## CsAlF4 (space group P4/mmm)
DFT-LDA results
mean atomic volume: 14.2 Å3/atom
lab value: CsAlF4 (P-62m): volume 16.12 Å³/atom (diffraction)

## α-TiPt, -1% isotropic strain within the (001) plane
EAM (force field) results
mean atomic volume: 16.1 Å3/atom
lab value: unstrained TiPt (Pm-3m): volume 16.26 Å³/atom (diffraction)

## Lu2NBi (space group P4/nmm)
HSE results
mean atomic volume: 22.0 Å3/atom

## RbLiZnO2 (space group P3m1)
GGA-PBEsol results
mean atomic volume: 13.3 Å3/atom